{"compound": "In", "space_group": "Pm-3m", "method": "PW91", "density of states within about 0.2 eV of the Fermi energy [states/eV per atom]": 0.577}
{"compound": "L12 Ir3Nb", "method": "PBEsol", "density of states within about 0.2 eV of the Fermi energy [states/eV per atom]": 0.389, "average Fermi velocity [10⁵ m/s]": 6.103, "G_Hill [GPa]": 221.8, "Hill Young's modulus E_H [GPa]": 549.2, "elastic stiffness constant C11 [GPa]": 569.5, "elastic stiffness constant C12 [GPa]": 238.7}
{"compound": "Mo2WNbS8", "space_group": "No. 8", "system": "at a pressure of 6 GPa", "method": "LDA", "remark": "doubtful", "density of states within about 0.4 eV of the Fermi energy [states/eV per atom]": 0.232}
{"compound": "LiBS2", "space_group": "No. 156", "system": "uniaxial strain ε = +2% along [0001]", "method": "LDA", "directionally averaged hole effective mass (harmonic mean) [mₑ]": 0.865, "elastic strain energy [meV/atom]": 2.037, "axial stress under uniaxial loading (tensile positive) [GPa]": 2.374}
{"compound": "Hf4N4SO", "space_group": "No. 8", "method": "HSE06", "calculated E_g [eV]": 4.10}
{"compound": "Ga2InAsSb2", "space_group": "No. 156", "method": "LDA", "density of states within about 0.2 eV of the Fermi energy [states/eV per atom]": 0.077}
{"compound": "Al3GaAu2", "space_group": "No. 47", "method": "PW91", "density of states within about 0.2 eV of the Fermi energy [states/eV per atom]": 0.391}
{"compound": "cubic GaP", "method": "r2SCAN", "mean atomic volume [Å³/atom]": 20.6, "measured": "volume 20.24 Å³/atom (diffraction)"}
{"compound": "Ga2NAs", "space_group": "No. 115", "method": "PET-OMat-S (machine-learned potential)", "mean atomic volume [Å³/atom]": 17.0}
{"compound": "Na3YBr6", "space_group": "Fm-3m", "method": "r2SCAN", "remark": "doubtful", "directionally averaged hole effective mass (harmonic mean) [mₑ]": 1.395}
{"compound": "Ga4AlAs5", "space_group": "I-4", "system": "-2.4% biaxial strain in the (001) plane, other dimensions held", "method": "HSE06", "calculated E_g [eV]": 1.95, "measured": "Al0.2Ga0.8As (alloy, F-43m): band gap 1.76 eV (film, low temperature, -400 mV bias, photocurrent onset)"}
{"compound": "TaV", "space_group": "No. 164", "method": "PBE", "density of states within about 0.2 eV of the Fermi energy [states/eV per atom]": 1.735, "average Fermi velocity [10⁵ m/s]": 2.192}
{"compound": "MgGeN2", "space_group": "No. 156", "method": "r²SCAN+D3(BJ)", "mean atomic volume [Å³/atom]": 11.8}
{"compound": "Ge2Sn", "space_group": "No. 119", "method": "SevenNet-0 (machine-learned potential)", "mean atomic volume [Å³/atom]": 27.9}
{"compound": "NbSSe", "space_group": "No. 156", "system": "under biaxial strain of +1.6% in the (0001) plane", "method": "PBE+D3(BJ)", "cell length a [Å]": 3.411, "c lattice constant [Å]": 23.51, "volumetric mass density [g/cm3]": 5.718, "mean nearest-neighbour distance [Å]": 2.528, "shortest S–neighbor distance in the first coordination shell [Å]": 2.471, "maximum distance from S to its first-shell neighbors [Å]": 2.490}
{"compound": "Zr2La2O7", "space_group": "No. 227", "method": "PBEsol", "mean atomic volume [Å³/atom]": 14.0, "measured": "volume 14.35 Å³/atom (diffraction)"}
{"compound": "Ni8GeSi3", "space_group": "No. 6", "system": "uniaxial strain ε = -3.6% along [001]", "method": "PBE", "cell length a [Å]": 5.223, "b lattice parameter [Å]": 3.765, "c lattice constant [Å]": 6.865, "volumetric mass density [g/cm3]": 7.706, "mean nearest-neighbour distance [Å]": 2.290, "shortest Ni–neighbor distance in the first coordination shell [Å]": 2.229}
{"compound": "FeMgRbF6", "space_group": "No. 74", "method": "r2SCAN", "max. atomic spin moment m_s [μ_B]": 4.280}
{"compound": "In2PAs", "space_group": "No. 160", "method": "GFN1-xTB (tight binding)", "mean atomic volume [Å³/atom]": 27.2}
{"compound": "ReMoSe4", "system": "nanosheet", "method": "r2SCAN", "remark": "doubtful: it includes the strain energy of another functional's geometry", "enthalpy of formation [eV/atom]": -0.45}
{"compound": "SbAlPAs", "space_group": "No. 25", "method": "PBEsol", "volumetric mass density [g/cm3]": 4.963, "mean nearest-neighbour distance [Å]": 2.554, "cell length a [Å]": 3.915, "b lattice parameter [Å]": 5.286, "c lattice constant [Å]": 4.117, "average nearest-neighbor distance at the 4-coordinate Sb site [Å]": 2.669}
{"compound": "Cu5AuCl6", "space_group": "No. 156", "method": "PBEsol", "volumetric mass density [g/cm3]": 5.176, "mean nearest-neighbour distance [Å]": 2.266, "cell length a [Å]": 3.701, "c lattice constant [Å]": 19.68, "average nearest-neighbor distance at the 4-coordinate Cl site [Å]": 2.347}
{"compound": "RuNi2Ge6", "space_group": "P-3m1", "method": "LDA", "remark": "without LO-TO splitting", "highest optical phonon frequency at Γ [cm⁻¹]": 232}
{"compound": "La2O2Se", "space_group": "No. 164", "system": "under biaxial strain of -3% in the (0001) plane", "method": "PBE", "cell length a [Å]": 3.975, "c lattice constant [Å]": 7.363, "volumetric mass density [g/cm3]": 6.407, "mean nearest-neighbour distance [Å]": 2.533, "shortest La–neighbor distance in the first coordination shell [Å]": 2.387, "maximum distance from La to its first-shell neighbors [Å]": 2.481, "measured": "unstrained La2O2Se (hexagonal La2O3 type, P-3m1): a = 4.07, c = 7.124 Å"}
{"compound": "hcp Zn", "space_group": "P63/mmc", "system": "-2% uniaxial strain along [0001]", "method": "PET-OMat-S (machine-learned potential)", "frequency of the lowest Γ-point optical mode (negative values denote imaginary frequencies) [cm⁻¹]": 70.97}
{"compound": "Sn2MgO3", "space_group": "No. 11", "method": "PBE+D3(BJ)", "mean atomic volume [Å³/atom]": 17.1}
{"compound": "Ge3Si3N8", "space_group": "No. 6", "method": "r2SCAN", "calculated E_g [eV]": 3.81}
{"compound": "Ge2SSe", "system": "sheet", "method": "PBEsol", "frequency of the lowest Γ-point optical mode (negative values denote imaginary frequencies) [cm⁻¹]": 74.89}
{"compound": "W2CaBaS6", "space_group": "No. 123", "method": "LDA", "calculated E_g [eV]": 0.00}
{"compound": "In2GaAl2N5", "space_group": "R3m", "system": "-2.4% biaxial strain in the (0001) plane", "method": "PBEsol", "cell length a [Å]": 3.198, "c lattice constant [Å]": 41.08, "volumetric mass density [g/cm3]": 5.796, "mean nearest-neighbour distance [Å]": 1.930, "shortest Al–neighbor distance in the first coordination shell [Å]": 1.856, "maximum distance from Al to its first-shell neighbors [Å]": 1.936}
{"compound": "RuSnAs2", "space_group": "No. 160", "system": "at a pressure of 1 GPa", "method": "PBEsol", "density of states within about 0.2 eV of the Fermi energy [states/eV per atom]": 0.586, "average Fermi velocity [10⁵ m/s]": 4.799}
{"compound": "Bi4Se3Te3", "space_group": "No. 8", "method": "PBE+D3(BJ)", "mean atomic volume [Å³/atom]": 30.1}